We ran SCAN on Pb2SSe [P3m1] and found that its calculated minimum vertical band gap is 1.336 eV. Measurements on PbS0.5Se0.5 (alloy, Fm-3m) find a band gap of 0.33 eV (300 K).